DFT results

compound; symmetry; case; theory; remark; result; experiment
Pd₅Zn₄Zr; P4/mmm, no. 123; -; GGA-PBEsol; doubtful: the cell is unstable against strain in DFT; "elastic constant C11 152.0 GPa; elastic constant C12 173.4 GPa; elastic constant C13 157.6 GPa; elastic constant C33 200.0 GPa; elastic constant C44 89.21 GPa"; -
Nb₂Ta₈Zr; -; thin film exposing the (001) face, slab thickness of about 7 Å, indexed in the ordered cell, Ta atoms nearest the surface replaced with V; GGA-PBEsol; -; "mean distance to the nearest neighbour 2.677 Å; height between the outermost atoms 5.819 Å; distance from a replaced site to the nearest atom of the rest of the film 2.615 Å"; -
α-NiS; P63/mmc; (10-10) surface, 5.9 Å film; LDA; -; calculated band gap 0.00 eV; bulk NiS (hexagonal NiAs-type, low-temperature phase, P63/mmc): band gap 0.15 eV (single crystal, optical reflectivity)
RuO₂ (ruthenia); Pa3̄, no. 205; -; SG4; -; density of states within about 0.4 eV of the Fermi level 0.536 states/eV per atom; -
As₂Ca₂Ra; P3̄m1, no. 164; (112̄0) face, 9.7 Å thick layer; GGA-PBEsol; -; calculated smallest direct gap 1.071 eV; -
LaO₆SrTi₂; P4/mmm, no. 123; -; r²SCAN; -; volume 12.1 Å³/atom; -
BiHfSbZr; -; thin film exposing the (112̄0) face, ≈10-Å-thick layer; LDA; -; work function 4.22 eV; -
MnTa₃; P4/mmm, no. 123; Zr substitutional on Ta (Zr(Ta)) (13-fold site), 1 out of 24; r2SCAN+SOC; -; density of states within about 0.4 eV of the Fermi level 0.704 states/eV per atom; -
MoO3-II; P21/m; Cd substituting for Mo, 1 in 8; r2SCAN+rVV10; -; "lattice constant a 4.041 Å; lattice constant b 3.674 Å; lattice constant c 6.868 Å; mean distance from the doped site to its 4 nearest neighbours 2.192 Å; change in volume per atom 0.805 %"; -
Mo₅Nb₂W₅; C2/m, no. 12; -; rev-vdW-DF2; -; density of states within about 0.4 eV of the Fermi level 0.483 states/eV per atom; -
AgPt; -; thin film exposing the (110) face, slab thickness ca. 8 Å, Miller indices {100} in the underlying cubic lattice, Cu substitution at the outermost Ag positions; GGA-PBEsol; -; work function 5.10 eV; -
UNi2; P63/mmc; (10-10) surface, 12.6 Å film; GGA-PBEsol; -; surface energy 2.25 J/m2; -
As₅Ga₈N₃; I4/mmm, no. 139; -; SCAN+rVV10; -; density of states within about 0.4 eV of the Fermi level 0.381 states/eV per atom; -
N₄Ti₂Zr; Cmcm, no. 63; -; GGA-PBEsol; -; density of states within about 0.4 eV of the Fermi level 0.104 states/eV per atom; -
Ag₄AlCu₄; Cm, no. 8; -; EAM (force field); -; bulk modulus 118 GPa; -
N₅Ti₂Zr₃; Immm, no. 71; (010) face, 6.7 Å thick layer; LDA; doubtful; density of states within about 0.2 eV of the Fermi level 0.440 states/eV per atom; -
In₂OSc₆; Fm3̄m, no. 225; (111) face, 20.5 Å thick layer; GGA-PBEsol; -; calculated band gap 0.00 eV; -
Ba₃CaNi; R3̄m, no. 166; Co substitutional on Ni (Co(Ni)), 1 out of 7; GGA-PBEsol; -; substitution energy 0.91 eV; -
CdHf₁₁Si₈; I4/m, no. 87; -; HSE06; -; density of states within about 0.4 eV of the Fermi level 0.386 states/eV per atom; -
Ba₂Pd₉Sr; C2/m, no. 12; neutral Pd monovacancy (V(Pd)) (site 1 of 3), 36-atom simulation cell; HSE06; -; density of states within about 0.4 eV of the Fermi level 0.525 states/eV per atom; -
Ti6ZnTe2; P-62m; neutral Ti vacancy (11-fold site), 27-atom cell, from the pure elements; r²SCAN; -; defect formation energy 1.37 eV; -
LaZr2Ir2; I4/mmm; (100) surface, 6.8 Å film; r2SCAN+SOC; -; calculated band gap 0.00 eV; -
Al3BP3As; Pmm2; -; evGW@r2SCAN; -; "calculated widest gap near the Fermi level 1.367 eV; calculated gap between filled and empty levels 1.367 eV"; -
MoSe₈VW₂; Pmm2, no. 25; -; PBEsol+DMFT; -; "largest lasting moment of a d shell in the paramagnet 0.381 μB; largest instantaneous moment of a d shell 1.844 μB"; -